ZrCuInBi (P4/nmm, #129), (100)-oriented surface, 6.3 Å thin film by WC → work function 4.1 eV
rock-salt TiN (Fm-3m), (001) surface, 4.2 Å film by RPBE → work function 2.4 eV; vs measured: TiN (Fm-3m): work function 4.6 eV
TiCrS4 (P2/m, #10), two-dimensional crystal, 1-layer by HSEsol (remark: doubtful: this k-mesh is coarse for a metal) → work function 6.6 eV
TaSe2 (P6_3/mmc, #194), two-dimensional crystal, number of layers: 2 by LDA → work function 5.5 eV; vs measured: TaSe2 (P63/mmc): work function 5.5 eV (film, 4 layers, in-situ ultraviolet photoemission)
FeNi3ZnAl3 (P4mm, #99), (110)-oriented surface, 6.2 Å thin film by PBE → work function 4.7 eV
Al (Fm-3m, #225), (001)-oriented surface, 6.0 Å thin film by PBEsol → work function 4.5 eV; vs measured: work function 4.41 eV (fcc, (001) face)
Au (Fm-3m, #225), (001)-oriented surface, 10.3 Å thin film by rSCAN → work function 5.1 eV; vs measured: work function 5.47 eV (fcc, single crystal, (001) face)
rock-salt LuS, (110)-oriented surface, 9.4 Å thin film by PBEsol → work function 3.2 eV
CoNiCu (Imm2, #44), (100)-oriented surface, 4.9 Å thin film by PBEsol → work function 4.5 eV
HfWN2 (P-6m2), (11-20) surface, 5.8 Å film by vdW-DF-cx → work function 3.8 eV
D019 Mg0.75Cd0.25, (10-10)-oriented surface, 10.9 Å thin film by revPBE+D3(BJ) → work function 3.7 eV
cubic PdSe2, (110)-oriented surface, 6.6 Å thin film by LDA → work function 5.3 eV; vs measured: PdSe2 (puckered pentagonal layered, Pbca): work function 4.88 eV (film, 20 layers, Kelvin probe force microscopy)
AuPt (P4/mmm, #123), (110)-oriented surface, 11.9 Å thin film by PBEsol → work function 5.6 eV
Ti4O5 (I4/m, #87), (100)-oriented surface, 10.0 Å thin film by LDA → work function 2.8 eV
TiCoNiAl (P4mm), (110) surface, 6.2 Å film by r2SCAN → work function 4.5 eV
Cd2SSe (R-3m), (11-20) surface, 5.9 Å film by PBE → work function 5.0 eV
HfTaSe4 (P2/m, #10), two-dimensional crystal, number of layers: 4 by PBEsol → work function 4.9 eV
Ag2SnTe3 (Imm2), (100) surface, 9.1 Å film by PBEsol (remark: doubtful) → work function 5.0 eV
ordered BiSbS1.5Te1.5, chlorine-on-sulfur substitution (next to 3 Sb) in a sheet, site fraction 1/6 by HSE06 → work function 4.5 eV
GaAlO3 (R3m, #160), two-dimensional crystal, number of layers: 3 by r²SCAN+rVV10 (remark: doubtful) → work function 3.9 eV
PdNiInSb (Pmn2_1, #31), (100)-oriented surface, 7.3 Å thin film by r2SCAN → work function 4.5 eV
ZrTiNbN3 (Imm2, #44), (010)-oriented surface, 8.8 Å thin film by rev-vdW-DF2 → work function 2.9 eV
BiTaS4 (Cm, #8), two-dimensional crystal, number of layers: 2 by r2SCAN (remark: doubtful: the cells may differ in a second way, such as a distortion that only some of them made, so their differences needn't come from the stated change) → work function 6.4 eV
NiSi2 (Fm-3m), (111) surface, 9.4 Å film by r2SCAN → work function 4.6 eV; vs measured: NiSi2 (Fm-3m): work function 5.03 eV